First-principles data

Task: estimate the PBEsol result for Vac_K^0 in KAgSe [P4/nmm, tetragonal] (24-atom simulation cell).
Answer: theoretical largest spacing between adjacent energy levels near the Fermi level 0.495 eV and theoretical energy separation between the highest filled and lowest empty states 0.000 eV

Task: estimate the r2SCAN result for Si_Ge^0 (6-fold site) in ZrNi3Ge2Si2 [Pm, monoclinic] (32-atom simulation cell).
Answer: electronic DOS in a window of about ±0.4 eV centered on the Fermi energy 0.399 states/eV per atom

Task: estimate the rSCAN result for VMoIr10 [Imm2, orthorhombic] (remark: doubtful: it includes the strain energy of another functional's geometry).
Answer: ΔH_f -0.2 eV per atom

Task: estimate the HSE06 result for ordered PbS0.25Te0.25Se0.5 [P4/mmm, tetragonal].
Answer: atomic volume 30 Å³ per atom

Task: estimate the MEAM (force field) result for Co3NiAl3 [R3m, rhombohedral] (remark: doubtful: it relaxed to a cell whose proportions differ from the given one's by over 8%).
Answer: G_H 51.99 GPa, modulus of elasticity (Hill average) 139.9 GPa, single-crystal elastic constant C11 234.7 GPa, single-crystal elastic constant C12 114.8 GPa, single-crystal elastic constant C13 137.2 GPa and single-crystal elastic constant C33 150.8 GPa

Task: estimate the r2SCAN result for a (010) thin film of Au3In2Sn (with a thickness of about 8 Å, orientation given in the ordered crystal's own axes).
Answer: work function 4.1 eV

Task: estimate the r2SCAN+rVV10 result for CaVCrB6 [Imm2, orthorhombic].
Answer: electronic DOS in a window of about ±0.4 eV centered on the Fermi energy 0.361 states/eV per atom and excess enthalpy over a mechanical mixture of Immm CaCr2B6 and Immm CaV2B6 3.083 meV per atom

Q: What does LDA give for La2GeI2 [R-3m, rhombohedral] (remark: doubtful: it includes the strain energy of another functional's geometry)?
A: The ΔH_f is -1.5 eV per atom.

Q: What does r2SCAN give for an ordered Cd0.2Zn0.8O(1 0 0) slab [I-4, tetragonal] (3.7 Å thin film)?
A: The E_vac − E_CBM is 4.8 eV.

Task: estimate the r2SCAN result for Ba_Sr in SrIrZn2 [R3m, rhombohedral] (sublattice concentration 1/8).
Answer: unit-cell parameter a 4.364 Å, unit cell dimension c 16.21 Å, average nearest-neighbor distance at the 11-coordinate dopant site 3.428 Å and atomic volume change ΔΩ/Ω_0 0.903 %

Task: estimate the optPBE-vdW result for SrRu2GeP [I4mm, tetragonal].
Answer: electronic DOS in a window of about ±0.4 eV centered on the Fermi energy 0.455 states/eV per atom

Q: What does PET-OMAD-S (machine-learned potential) give for a neutral Ge vacancy in Ba3Ge2Si2 [Immm] (35-atom cell, from the pure elements)?
A: The ΔE_f is 1.4 eV.

Q: What does BEEF-vdW give for S_Si in C40 CrSi2 [P6_222, hexagonal] (sublattice concentration 1/18)?
A: The ΔE_sub is 2.6 eV.

Task: estimate the DD-RSH-CAM result for Vac_Hg^0 in Sr2HgO2Br2 [C2/m, monoclinic] (28-atom simulation cell).
Answer: theoretical largest spacing between adjacent energy levels near the Fermi level 4.854 eV, theoretical energy separation between the highest filled and lowest empty states 4.854 eV, total spin moment m_s of the cell 2 μB and maximum local spin moment 0.933 μB

Task: estimate the evGW@r2SCAN result for BaGeAs2O8 [C2/m, monoclinic].
Answer: theoretical largest spacing between adjacent energy levels near the Fermi level 6.818 eV and theoretical energy separation between the highest filled and lowest empty states 6.818 eV

Q: What does PBEsol give for Zn_Pd in Sc2Pd2Ag [P4/mbm, tetragonal] (sublattice concentration 1/12)?
A: The electronic DOS in a window of about ±0.4 eV centered on the Fermi energy is 0.684 states/eV per atom.

Q: What does HSE06 give for Nb_Zr (site 1 of 2) in Zr2TiSiO8 [Cmm2, orthorhombic] (sublattice concentration 1/8)?
A: The theoretical largest spacing between adjacent energy levels near the Fermi level is 2.046 eV, the theoretical energy separation between the highest filled and lowest empty states is 2.046 eV, the total spin moment m_s of the cell is 1 μB and the maximum local spin moment is 0.562 μB.

Q: What does PBEsol give for BaMgSe2O8 [R-3]?
A: The ΔH_f is -1.6 eV per atom.

Q: What does PBEsol give for Ag2CdGeSe2Te2 [P1, triclinic]?
A: The atomic volume is 28 Å³ per atom.

Task: estimate the PBEsol result for the (010) surface of TaPt2 [Immm] (9.8 Å film).
Answer: electronic DOS in a window of about ±0.2 eV centered on the Fermi energy 0.781 states/eV per atom

Q: What does PBEsol give for a RbVCl6(0 1 0) slab [C2/m, monoclinic] (13.8 Å thin film)?
A: The VBM depth below vacuum is 7.1 eV.

Task: estimate the r2SCAN result for the (001) surface of Au3Ag7 [C2/m] (14.3 Å film) (remark: doubtful).
Answer: electronic DOS in a window of about ±0.2 eV centered on the Fermi energy 0.301 states/eV per atom

Q: What does rVV10 give for a 2D sheet of AlBiSe [P2_1/m, monoclinic] (2L)?
A: The E_vac − E_CBM is 3.8 eV.

Task: estimate the HSE06 result for Ag_Pt in Ti2Pt [I4/mmm, tetragonal] (sublattice concentration 1/9).
Answer: ΔE_sub 2.4 eV

Task: estimate the HSE06 result for an YCuS2(11-20) slab [P3m1, trigonal] (7.7 Å thin film).
Answer: theoretical bandgap 2.8 eV

Q: What does WC give for CuO [Fm-3m]?
A: The electronic DOS in a window of about ±0.4 eV centered on the Fermi energy is 0.729 states/eV per atom.

Task: estimate the r2SCAN+SOC result for Sc2Te3 [C2/m].
Answer: theoretical bandgap 0.0 eV

Task: estimate the PBEsol result for a (110) thin film of ScPt (thickness ≈ 14 Å, Ir substituted for the outermost Pt).
Answer: electronic DOS in a window of about ±0.2 eV centered on the Fermi energy 0.578 states/eV per atom

Q: What does PBEsol give for Zn_Li (site 1 of 2) in hexagonal LiO (sublattice concentration 1/36)?
A: The total spin moment m_s of the cell is 0.926 μB and the maximum local spin moment is 0.063 μB.

Q: What does PBEsol give for BaSb2O6 [P-31m, trigonal]?
A: The bulk modulus K is 94 GPa.

Q: What does r2SCAN give for BaSF [C2/m, monoclinic]?
A: The atomic volume is 23 Å³ per atom.
Experimentally, it has a volume of 22.68 Å³/atom (293 K, diffraction).

Task: estimate the HSE06 result for P_O (2-fold site) in NaInGe2O6 pyroxene (sublattice concentration 1/24).
Answer: ΔE_sub 5.3 eV